r²SCAN predicts that the (001) face of Cs3InSb2 [C2/m] has a surface energy of 0.1 J/m2.
r²SCAN predicts that perovskite-type Sc3InB has a volume of 21 Å³/atom. In the lab, it shows a volume of 18.96 Å³/atom (diffraction).
G0W0 from PBEsol predicts that Mn4Fe3Co8Al [Pm-3m] (start: PBEsol) has a lifetime of electrons at 2 eV by G0W0 from PBEsol of 4.1 fs, an inelastic mean free path of electrons at 2 eV by G0W0 from PBEsol of 1.0 nm, a lifetime of holes at 2 eV by G0W0 from PBEsol of 4.0 fs, an inelastic mean free path of holes at 2 eV by G0W0 from PBEsol of 0.5 nm, an inelastic mean free path of electrons at 5 eV by G0W0 from PBEsol of 1.0 nm and a ratio of majority to minority electrons' paths at 2 eV by G0W0 from PBEsol of 20.5.
HSEsol gives WO3 [P3] a volume of 14 Å³/atom. In experiments on WO3 (P21/c), the volume is 13.24 Å³/atom (diffraction).
r²SCAN predicts that La2CoIrB2 [P21] has a volume of 18 Å³/atom.
r²SCAN predicts that ScHfCo4 [F-43m] has a density of 9.36 g/cm³, an energy above competing phases of 18 meV/atom, a cohesive energy of 5.15 eV/atom and a states at Fermi level of 0.92 per eV per atom.
r²SCAN predicts that π-DyBO3 (remark: 4f moments left out) has a magnetic moment of 0.0 μB/atom.
r2SCAN+rVV10 predicts that Bi2Hg4TaO4F4 [P-1] (wavelength: 633, thickness: 10) has a redness a* of 0.00, a yellowness b* of 10, a chroma C* of 10, a share of sunlight that a flat surface absorbs of 47 %, a transmittance of daylight through a film 10 nm thick of 77 % and a width of the hyperbolic range of photon energy of 1.26 eV.
r2SCAN+rVV10 gives Mg3GeSbN5 [P21] a shear modulus of 72 GPa and a Young's modulus of 185 GPa.
HSE06 predicts that SiTe [R3m] has a calculated band gap of 0.1 eV. In experiments on SiTe (amorphous), the optical gap is 1.24 eV (mobility edge to mobility edge transition, pump-probe reflectivity).
r2SCAN's bands fitted to HSE06's (with spin-orbit coupling) gives GaAlTe2 [R3m] (temperature: 600, bands: hse06, carriers: electrons, doping: 19) a band gap of the bands used, in HSE06 with spin-orbit coupling of 0.86 eV.
r2SCAN+rVV10 gives the (310) face of Se2S [C2] a surface energy of 0.2 J/m2.